Experimentally, Fe (Im-3m) has a saturation moment per atom of 2.22 μB (ground state). bcc Fe in Im-3m was studied in r2SCANh, where its magnetization M equals 2.82 μB per atom.

In the lab, HgCr2Se4 (Fd-3m) shows a net moment of 0.857 μB/atom (give or take 0.1, at 2 K, by magnetometry, on a single crystal). spinel HgCr2Se4 was studied in optB88-vdW, where its magnetization M equals 0.86 μB per atom.